Computed values

[HSE06+D3(BJ)] 3R-tantalum diselenide: mean atomic volume = 20.4 Å^3/atom; vs lab value: TaSe2 (P63/mmc): volume = 21.75 Å³/atom (diffraction)
[DFT-PBEsol] Y₄BiP₂Se (space group P2/m): mean atomic volume = 24.3 Å^3/atom